Lattice constant a: theory against experiment

MnCo2Al (Fm-3m): lab: 5.756 Å (bulk) | calculated: DFT (r2SCAN) 5.661 Å; DFT (PBEsol) 5.624 Å
SnBi2Te4 (R-3m): lab: 4.394 Å (GeAs2Te4 structure type, septuple layers, 300 K, powder x-ray diffraction); 4.404 Å (powder X-ray diffraction at room temperature); 4.404 Å (trigonal) | calculated: r²SCAN+rVV10 4.414 Å; rev-vdW-DF2 4.444 Å
Tb2Ni2Sn (P4/mbm): lab: 7.326 Å (single crystal, single-crystal X-ray diffraction) | calculated: DFT (PBEsol) 7.214 Å; DFT (PBE) 7.384 Å
Ba3CaIr2O9 (P-3m1): lab: 5.83 Å (polycrystal, powder X-ray diffraction) | calculated: DFT (r2SCAN) 5.826 Å
CoC6N6H3 (P-31m): lab: 6.43 Å (trigonal); 6.412 Å (8 K, neutron powder diffraction) | calculated: DFT (r2SCAN) 6.405 Å; hybrid DFT (HSE06) 6.51 Å
A15 W3Si (Pm-3n): lab: 4.91 Å (A15) | calculated: DFT (PBEsol) 4.899 Å; DFT (r2SCAN) 4.913 Å
YRu3B2 (P6/mmm): lab: 5.481 Å (hexagonal CeCo3B2 type); 5.475 Å (powder X-ray diffraction); 5.471 Å (295 K, powder X-ray diffraction) | calculated: DFT (PBEsol) 5.452 Å; DFT (r2SCAN) 5.479 Å
TaCr2 (Fd-3m): lab: 6.961 Å (MgCu2 type (C15), low-temperature form, X-ray diffraction); 6.985 Å (C15); 6.95 Å (C15) | calculated: DFT (PBE) 6.929 Å; DFT (r2SCAN) 6.893 Å
SrAuBi (P63mc): lab: 4.782 Å (single crystal, 110 K, synchrotron single-crystal X-ray diffraction) | calculated: DFT (PBEsol) 4.82 Å; DFT (r2SCAN) 4.85 Å
stillwellite-type CaBPO5: lab: 6.684 Å (powder X-ray diffraction); 6.68 Å (Rietveld refinement of powder X-ray data) | calculated: DFT (r2SCAN) 6.625 Å
YGG (Y3Ga5O12): lab: 12.27 Å (garnet); 12.273 Å (diffraction); 12.277 Å (cubic); 12.3 Å (garnet) | calculated: PBE0 12.27 Å; hybrid DFT (HSE06) 12.28 Å; DFT (PBEsol) 12.26 Å
Cr2AlC MAX phase: lab: 2.86 Å (H phase); 2.858 Å (polycrystal) | calculated: DFT (PBE) 2.842 Å; DFT-LDA 2.79 Å; hybrid DFT (HSE06) 2.883 Å